Computed values

Crystal; Space group; Case; Functional; Remark; Highest zone-center phonon frequency [cm-1]; experimental value
Mn2PtNi5; Cmmm; -; MACE-MPA-0 (machine-learned potential); without LO-TO splitting; 259; -
HfNbCN; P3m1; -; PET-OMat-S (machine-learned potential); without LO-TO splitting; 642; -
IrSi (iridium monosilicide); No. 216; at 12 GPa; PBE; without LO-TO splitting; 451; -
Na2F; P-3m1; -; PBE; without LO-TO splitting; 227; -
Pb2ZrSnO6; No. 160; -; SevenNet-l3i5 (machine-learned potential); without LO-TO splitting; 734; -
Cd3Pb3Se2Te4; No. 156; -; PET-MAD-S 1.6 (machine-learned potential); without LO-TO splitting; 171; -
In2AlP2Sb; No. 44; +1.5% biaxial strain in the (100) plane, other dimensions held; PBEsol; without LO-TO splitting; 358; -
InGaAsBi; No. 8; -; MACE-MPA-0 (machine-learned potential); without LO-TO splitting; 209; -
CoPdPt; No. 156; -; MACE-MPA-0 (machine-learned potential); without LO-TO splitting; 233; -
Si3P4; No. 159; -; PET-OMat-S (machine-learned potential); without LO-TO splitting; 513; Si3P4 (P-43m): highest zone-centre phonon 494 cm⁻¹ (nanostructure, infrared absorption)
Sr2NI (strontium nitride iodide); No. 166; -; SevenNet-0 (machine-learned potential); without LO-TO splitting; 328; -
MgGeN2 (magnesium germanium nitride); No. 160; -; WC; without LO-TO splitting; 800; -
Fe4Co3Ni; No. 139; -; PET-OMat-S (machine-learned potential); without LO-TO splitting; 273; -
Sr2HfRuO6; I4/m; -; SevenNet-l3i5 (machine-learned potential); without LO-TO splitting; 784; -
epsilon-titanium(II) hydride; -; -; r2SCAN; without LO-TO splitting; 1408; -
Ta2CSi; No. 166; -; PET-OMat-S (machine-learned potential); without LO-TO splitting; 668; -
FeMn2CSi; No. 123; -; PET-OMat-S (machine-learned potential); without LO-TO splitting; 711; -
HgPbSTe; No. 160; -; MACE-MPA-0 (machine-learned potential); "doubtful: it relaxed to a cell whose proportions differ from the given one's by over 8%; without LO-TO splitting"; 200; -
Mg3Zn5Se8; Pm; -; MACE-MPA-0 (machine-learned potential); without LO-TO splitting; 290; -
MoSeTe; R3m; +1.2% biaxial strain in the (0001) plane; PBE+D3(BJ); without LO-TO splitting; 315; -
HfS2 (hafnium(IV) sulfide); No. 141; -; SevenNet-l3i5 (machine-learned potential); without LO-TO splitting; 322; HfS2 (P-3m1): highest zone-centre phonon 336 cm⁻¹ (single crystal, Raman scattering)
NiS (nickel sulphide); No. 131; -; PET-OMat-S (machine-learned potential); without LO-TO splitting; 408; NiS (R3m): highest zone-centre phonon 370 cm⁻¹ (Raman)
Bi2SSeTe; -; 2D form, +1.5% biaxial strain in its plane; PET-OMat-S (machine-learned potential); without LO-TO splitting; 203; -
fluorite-type CoSi2; Fm-3m; +4.5% shear strain between [001] and [110]; r2SCAN; without LO-TO splitting; 360; -
InAlO3; R3c; +2.25% biaxial strain in the (0001) plane, other dimensions held; SevenNet-0 (machine-learned potential); without LO-TO splitting; 611; -
Bi2RuFeO6; No. 123; -; CHGNet 0.3.0 (machine-learned potential); without LO-TO splitting; 665; -
ZnSnO2; P4mm; at 2 GPa; PBE+D3(BJ); without LO-TO splitting; 524; -
AlGaP2; No. 156; -; PBE; without LO-TO splitting; 435; -
rock-salt NbC; Fm-3m; -1.5% biaxial strain in the (111) plane; PBEsol; without LO-TO splitting; 563; unstrained NbC (Fm-3m): zone-centre TO phonon 567 cm⁻¹ (zone-centre optical mode, TO and LO not distinguished)
Hf4S7Se; No. 160; -; PET-OMAD-S (machine-learned potential); without LO-TO splitting; 322; -
LiAg2Al; No. 123; -; BLYP; without LO-TO splitting; 338; -
MgZnO2; No. 156; -2.4% uniaxial strain along [11-20], other dimensions held; PBE; without LO-TO splitting; 539; -